Calculated properties

MnFePdNi in P4mm, +2.25% shear strain between [100] and [001]
functional: PBEsol
total magnetic moment per atom: 1.8 Bohr magnetons per atom

In2GaAlSb4 in Pmm2, #25
functional: PBE+D3
remark: doubtful: it includes the strain energy of another functional's geometry
ΔHf: -0.1 eV/atom

Na2Ta2P3Cl3 in Amm2
functional: r2SCAN
calculated band gap Eg: 0.0 eV

B4N3As in P-6m2
functional: HSE06@PBE
calculated minimum direct band gap: 0.390 eV

In4SbP3 in P-43m, #215, (001)-plane biaxial strain: +0.8%
functional: GFN1-xTB (tight binding)
V/N: 28 Å³ per atom

SrPb2TeO6 in Fm-3m
functional: PBE
calculated minimum direct band gap: 2.132 eV

Co2NiIn in I4/mmm, #139
functional: PBE
D(E) averaged from about 0.2 eV below to about 0.2 eV above EF: 1.317 states/eV per atom
average Fermi velocity: 2.237 10⁵ m/s
spin polarisation near the Fermi level: -73.47 %
maximum site-projected spin moment: 1.467 Bohr magnetons

LuBa2Cu3O6 in P4/mmm, #123, +0.8% [001] uniaxial strain
functional: SCAN
remark: doubtful
D(E) averaged from about 0.4 eV below to about 0.4 eV above EF: 0.225 states/eV per atom

MgCd2Mn3Te6 in P4/mmm, #123
functional: LDA
remark: doubtful: it includes the strain energy of another functional's geometry
ΔHf: 0.0 eV/atom

RuCu2Co2 in I4/mmm, on the lattice of RuRh2Co2
functional: PBE
D(E) averaged from about 0.2 eV below to about 0.2 eV above EF: 1.115 states/eV per atom
spin polarisation near the Fermi level: -33.40 %
maximum site-projected spin moment: 1.736 Bohr magnetons

Nb2CrCo9 in P63mc, #186
functional: PBE
ΔHf: 0.0 eV/atom

BaSrAl8 in Cmmm, #65, +0.8% [100] uniaxial strain
functional: SevenNet-0 (machine-learned potential)
V/N: 23 Å³ per atom

NbZrTaSe6 in P3m1, #156
functional: BLYP
D(E) averaged from about 0.2 eV below to about 0.2 eV above EF: 0.394 states/eV per atom

Sc3LaO6 in R3, on the lattice of Sc3InO6
functional: HSE06
calculated band gap Eg: 6.0 eV

SnTiO3 in Imma, #74
functional: HSE06
calculated band gap Eg: 1.5 eV
lab value: SnTiO3 (R-3): band gap = 1.82 eV (powder, diffuse reflectance)

Sr3BPO3 in P63/mmc, #194
functional: PBEsol
c33: 80.88 GPa
c44: 32.42 GPa
isotropic Poisson ratio (VRH): 0.226
longitudinal wave speed cL in a polycrystal: 5.377 km/s
speed of sound (shear waves, polycrystal): 3.198 km/s
Debye temperature from elastic constants: 397.6 K

wurtzite InN in P63mc
functional: PET-OMat-S (machine-learned potential)
remark: without LO-TO splitting
highest phonon wavenumber at q = 0 (without LO–TO splitting): 537 cm^-1
lab value: InN (F-43m): highest zone-centre phonon = 457 cm⁻¹ (film, Raman scattering)

TiO2-B, +0.75% [010] uniaxial strain
functional: Buckingham (force field)
ΔE vs. the undeformed cell: 0.615 meV/atom
uniaxial tensile stress (negative in compression): 2.181 GPa

ScBi in Fm-3m, #225, same cell size and shape as ScSb
functional: PBE
bulk modulus K: 79 GPa

Hf2Ti2C3N in R-3m, #166, -3% [0001] uniaxial strain
functional: PET-OMAD-S (machine-learned potential)
V/N: 11 Å³ per atom

Mg3Cr4O6F6 in I-43m
functional: r2SCAN
maximum site-projected spin moment: 2.940 Bohr magnetons

MgHgZnTe3 in Cm, #8
functional: r2SCAN+SOC
remark: doubtful: it includes the strain energy of another functional's geometry
ΔHf: -0.6 eV/atom

Hf5Pt3Si8 in Pm, #6
functional: PBEsol
ΔHf: -0.7 eV/atom

SnSi6Ge7 in R3m, #160, +2% [0001] uniaxial strain
functional: PET-MAD-S 1.6 (machine-learned potential)
ΔE vs. the undeformed cell: 3.590 meV/atom
uniaxial tensile stress (negative in compression): 2.593 GPa